Calculated properties

rock salt TiN (-2% biaxial strain in the (111) plane) was studied in r2SCAN meta-GGA, where its average volume per atom equals 9.2 Å³/atom. Measurements on unstrained TiN (Fm-3m) find a volume of 9.51 Å³/atom (diffraction). Within r2SCAN meta-GGA, Au3Al2GaSe6 (C2/m) is found to have an average volume per atom of 23.2 Å³/atom.